Computed values

Formula  Symmetry  Method  Remark  Result  expt.
Ba$_{4}$CoFeN$_{4}$  Cm  HSE06  the magnetic order is undecided  net magnetic moment 0.00 μB per atom  -
Cu$_{2}$Mg$_{2}$O$_{3}$  P4/mmm  r²SCAN  -  volume 10.6 Å³ per atom  -
MnFeB$_{2}$  Pmn2$_{1}$  PBEsol  -  largest atomic moment 1.61 μB; magnetisation 1.13 T; size of the spin polarisation at Fermi level 52 %; lead of parallel spins over the best other order 61 meV per magnetic atom  MnFeB2 (alloy, Pnma): saturation moment per atom 0.6816 μB (magnetometry)
Cu$_{2}$GeSb$_{2}$S$_{6}$  P$\bar{4}$2c  optB86b-vdW  -  calculated band gap 0.94 eV  -
In$_{2}$SbTe$_{5}$  P$\bar{3}$m1  r2SCAN+rVV10  -  formation energy -0.26 eV per atom  -
Ca$_{4}$SiO$_{2}$  P2/m  r²SCAN  -  density 2.78 g/cm³; energy above competing phases 51 meV/atom; cohesive energy 4.71 eV/atom; states at Fermi level 0.00 per eV per atom  -
Ga$_{3}$WN$_{5}$  Pc  r²SCAN  -  formation energy -0.50 eV per atom  -
YCoMnF7  Cc  r2SCAN+U  -  formation energy -3.36 eV per atom  -
MgMo$_{2}$O$_{4}$  Fd$\bar{3}$m  HSE06  -  calculated band gap 2.59 eV  -
Ag$_{10}$W$_{3}$O$_{14}$  P2  r²SCAN  -  volume 15.3 Å³ per atom  -
Na2Mg3Pb2  P-42c  r²SCAN  -  density 4.92 g/cm³; energy above competing phases 23 meV/atom; cohesive energy 2.05 eV/atom; states at Fermi level 0.06 per eV per atom  -
ZnTi2Te4  Cm  r²SCAN  -  shear modulus 22 GPa; Young's modulus 54 GPa  -
CaVO$_{2}$  R$\bar{3}$m  r2SCANh  -  net magnetic moment 0.00 μB per atom  -
Cu3Si3B2  P-1  r²SCAN  -  volume 13.1 Å³ per atom  -
paracelsian-type SrGa$_{2}$Si$_{2}$O$_{8}$  -  r²SCAN  -  volume 13.8 Å³ per atom  SrGa2Si2O8 (C2/c): volume 13.97 Å³/atom (diffraction)
Ni$_{3}$In  P6$_{3}$/mmc  PBEsol  -  density 9.66 g/cm³; energy above competing phases 18 meV/atom; states at Fermi level 1.15 per eV per atom  -